Simulation summary

With rev-vdW-DF2, we obtain for VMo3Se5Te3 (space group P3m1) a formation energy of -0.5 eV per atom.

With r2SCAN+D3(BJ), we obtain for In2TeSe (space group P-6m2) a volume of 33 Å³ per atom.

Calculations on 4H-carborundum (space group P6₃mc) (+1.5% biaxial (0001) strain at constant perpendicular cell length) with HSE06@PBE yield a theoretical band gap of 3.2 eV. Experimentally, unstrained SiC (4H, P63mc) has a band gap of 3.26 eV (below 5 K).

With rVV10, we obtain for lead sulphide (PbS) (space group Pnma) (at the lattice parameters of SnS) (remark: doubtful) a shear modulus (Hill average) of 32.53 GPa, a Young's modulus (Hill average) of 84.18 GPa and a Poisson's ratio (Hill average) of 0.294. In the lab, unstrained PbS (Fm-3m) shows a shear modulus of 34.3 GPa (isotropic-solid value) and a Poisson's ratio of 0.27 (295 K, Voigt-Reuss-Hill average of measured elastic constants). In the lab, unstrained PbS (galena, Fm-3m) shows a Young's modulus of 71.5 GPa.

Calculations on GaIn (space group Pm3̄m) with MACE-MPA-0 (machine-learned potential) yield an elastic constant C11 of 33.50 GPa, an elastic constant C12 of 37.49 GPa and an elastic constant C44 of 5.63 GPa.

With DFT (r2SCAN), we obtain for AlBiSc₂O₆ (space group R3) a formation energy of -3.0 eV per atom.

With DFT (LDA), we obtain for Ta₅As₄ (space group I4/m) (remark: doubtful: it includes the strain energy of another functional's geometry) a formation energy of -0.5 eV per atom.

With DFT-PBE, we obtain for CaMn2Al9 (space group P6/mmm) a volume of 17 Å³ per atom.

With DFT-PBE, we obtain for Re₃B (space group Cmcm) (-0.8% uniaxial deformation along [100]) a lattice constant a of 2.881 Å, a lattice constant b of 9.421 Å, a lattice constant c of 7.367 Å, a density of 18.92 g/cm³, a mean distance to the nearest neighbour of 2.232 Å and a shortest distance from Re to its first shell of neighbours of 2.219 Å. Experiment gives Re3B (Cmcm) a = 2.89, b = 9.313, c = 7.258 Å (diffraction, on the paper's own axes). Experiment gives unstrained Re3B (Cmcm) a density of 19.4 g/cm³.

Calculations on ZnPbSSe (space group P3m1) (pressure: 4 GPa) with HSE06@PBE yield a theoretical band gap of 1.1 eV.

With LAK, we obtain for AlGaNSb (space group Pmm2) a density of states within about 0.2 eV of the Fermi level of 0.259 states/eV per atom and a mean Fermi velocity of 8.201 10⁵ m/s.

With DFT-PBE, we obtain for calcite-type vanadium(III) borate a bulk modulus of 188 GPa.

With DFT-PBEsol, we obtain for Ti₂W (space group I4/mmm) (biaxially strained by +0.75% in the (001) plane) a density of states within about 0.2 eV of the Fermi level of 1.730 states/eV per atom, a mean Fermi velocity of 2.653 10⁵ m/s, an energy relative to the unstrained cell of 0.952 meV/atom and a mean in-plane stress, positive in tension of 1.461 GPa.

With DFT-PBE, we obtain for Al₂In₂Eu (space group Imm2) a formation energy of -0.2 eV per atom.

With DFT-PBEsol, we obtain for a sheet of SnZrHf₂S₈ (at the lattice parameters of Hf₂TiSnS₈) a mean distance to the nearest neighbour of 2.514 Å, a height between the outermost atoms of 3.253 Å and a mean distance from the Zr site to its 6 nearest neighbours of 2.534 Å.

With PW91, we obtain for FeMnGe₄ (space group I422) (+2% biaxial (100) strain at constant perpendicular cell length) a density of states within about 0.2 eV of the Fermi level of 0.580 states/eV per atom.

With optB88-vdW, we obtain for zinc-blende aluminium nitride a volume of 11 Å³ per atom. Experiment gives AlN (P63mc) a volume of 10.43 Å³/atom (diffraction).

With DFT (r2SCAN), we obtain for NbTaNa₂O₆ (space group R3) (biaxially strained by +1.5% in the (0001) plane) (remark: doubtful: the k-points may have missed a band edge, or a crossing of bands) a mean electron effective mass of 2.81 electron masses.

Calculations on ZrSi₂O₆ (space group C222) (+2.4% biaxial (001) strain at constant perpendicular cell length) with SevenNet-0 (machine-learned potential) yield an energy relative to the unstrained cell of 13.85 meV/atom and a mean in-plane stress, positive in tension of 5.084 GPa.

With DFT-PBEsol, we obtain for ferruccite (NaBF4) (space group Cmcm) a static dielectric constant of 5.

Calculations on Sc4InN5 (space group C2/m) (-1% uniaxial strain along [100]) with DFT-PBEsol yield a lattice constant a of 10.43 Å, a lattice constant b of 3.198 Å, a lattice constant c of 7.783 Å, a density of 5.335 g/cm³, a mean distance to the nearest neighbour of 2.204 Å and a shortest distance from Sc to its first shell of neighbours of 2.183 Å.

Calculations on HfTi6N7 (space group C2/m) (-1.6% uniaxial strain along [001]) with DFT (r2SCAN) yield a volume of 10 Å³ per atom.

With DFT (r2SCAN), we obtain for Co₄Ir₂NbW (space group Amm2) a theoretical band gap of 0.0 eV.

Calculations on B2AsSb (space group P-4m2) (+2% biaxial strain in the (001) plane, other dimensions held) with DFT (r2SCAN) yield a lowest optical phonon at the zone centre (negative if imaginary) of 161.0 cm⁻¹.

With PET-OMat-S (machine-learned potential), we obtain for Ti₇HfSi₇Ge (space group Pm) (remark: without LO-TO splitting) a highest zone-center phonon frequency of 437 cm⁻¹.

Calculations on ZrNiLi₂S₄ (space group P2/m) with DFT-PBE yield a volume of 17 Å³ per atom.

With PET-OMat-S (machine-learned potential), we obtain for SnCu₃CdSiO₈ (space group R3m) (biaxially strained by -3% in the (0001) plane) an energy relative to the unstrained cell of 11.92 meV/atom and a mean in-plane stress, positive in tension of -5.499 GPa.

Calculations on Hg₂SSe (space group P3m1) with SevenNet-l3i5 (machine-learned potential) yield a shear modulus (Hill average) of 12.33 GPa, a Young's modulus (Hill average) of 33.90 GPa, an elastic constant C11 of 61.99 GPa, an elastic constant C12 of 39.67 GPa, an elastic constant C13 of 32.82 GPa and an elastic constant C33 of 71.10 GPa.

Calculations on WReMoNbS₈ (space group Pmm2) (biaxially strained by +1% in the (010) plane) with PBE+D3(BJ) yield a volume of 18 Å³ per atom.

With WC, we obtain for Sn₂AuCu₂In (space group I4mm) (at the lattice parameters of AgCu₂AuSn₂) a density of states within about 0.2 eV of the Fermi level of 0.318 states/eV per atom.

With SevenNet-l3i5 (machine-learned potential), we obtain for Al₂NiTa (space group I4/mmm) a volume of 15 Å³ per atom.

Calculations on Al₂Co (space group P3̄m1) (pressure: 2 GPa) with DFT-PBEsol yield a lowest optical phonon at the zone centre (negative if imaginary) of 177.6 cm⁻¹.